Simulation summary

YAgSn (P63mc) by DFT (PBE) -> calculated band gap 0.00 eV
YScAlInN$_{4}$ (Pm, monoclinic), superlattice with 2/2 periodicity by DFT (r2SCAN) -> hole mass (harmonic mean over directions) 2.312 m_e
WSTe, ultrathin sheet, bilayer, parallel stacking, S over W by PBE+D3(BJ) (remark: doubtful) -> ionization energy 3.20 eV
RbAu$_{3}$PI (P3m1, trigonal) by DFT (PBE) -> formation energy -0.33 eV per atom
PbFCl-type BaFI by DFT (PBEsol) -> lattice constant a 4.615 Å, lattice constant c 7.903 Å, density 5.587 g/cm³, mean distance to the nearest neighbour 2.970 Å, mean distance from I to its 18 nearest neighbours 3.952 Å; vs expt.: a = 4.654, c = 7.962 Å (diffraction); BaFI (P4/nmm): density = 5.45 g/cm³ (Eu-doped)
ordered AlAs$_{0.5}$P$_{0.5}$ (R3m, rhombohedral), superlattice with 1/1 periodicity by GFN1-xTB (tight binding) -> shear modulus (Hill average) 33.57 GPa, Young's modulus (Hill average) 86.61 GPa, Poisson's ratio (Hill average) 0.290, Vickers hardness (empirical estimate) 5.069 GPa, longitudinal speed of sound in a polycrystal 6.056 km/s, transverse speed of sound in a polycrystal 3.294 km/s
intermetallic Na$_{6}$ZnSn$_{2}$ (C2/m, monoclinic) by DFT (PBE) -> lattice constant a 10.14 Å, lattice constant b 5.500 Å, lattice constant c 9.389 Å, density 2.824 g/cm³, mean distance to the nearest neighbour 3.008 Å, β of the conventional cell 98.32 °; vs expt.: a = 10.077, b = 5.473, c = 9.316 Å (single crystal, 293 K, single-crystal X-ray diffraction, on the paper's own axes)
zirconium disulfide, ultrathin sheet, two stacked monolayers, same orientation, sulfur above deeper-lying sulfur by DFT (LDA) -> ionization energy 6.51 eV
GaAlAsP (P$\bar{4}$m2, tetragonal), superlattice with 4/4 periodicity by DFT (PBEsol) -> electron effective mass 0.30 electron masses
platinum nickel silicide (PtNiSi$_{2}$) (Pmn2$_{1}$, orthorhombic) by DFT (PBE) (remark: doubtful: the average over energy may be far from the value at the Fermi level itself, and can even change the other way) -> density of states within about 0.4 eV of the Fermi level 0.298 states/eV per atom
ordered In$_{0.5}$Ga$_{0.5}$S, ultrathin sheet, 2L, θ = 180°, S atop Ga by PBE+D3(BJ) -> binding energy of the two layers 0.283 J/m²
Zn$_{2}$PI, ultrathin sheet, bilayer, parallel stacking, I over P by PBE+D3(BJ) -> calculated band gap 0.74 eV
lanthanum scandium niobium oxide (LaScNb$_{2}$O$_{8}$) (Cm, monoclinic) by DFT (PBEsol) -> volume 13.3 Å³ per atom
Ge2SeS (Pmc21) by rev-vdW-DF2 -> hole mass (harmonic mean over directions) 0.444 m_e
ordered HgSe$_{0.5}$S$_{0.5}$ (P3m1, trigonal) by DFT (PBE) -> calculated band gap 0.00 eV
SbNbC$_{2}$, ultrathin sheet, bilayer, parallel stacking, Sb over Nb by PBE+D3(BJ) -> lattice constant a 3.411 Å, mean distance to the nearest neighbour 2.099 Å, height between the outermost atoms 9.838 Å, spacing of the two layers' centres 6.200 Å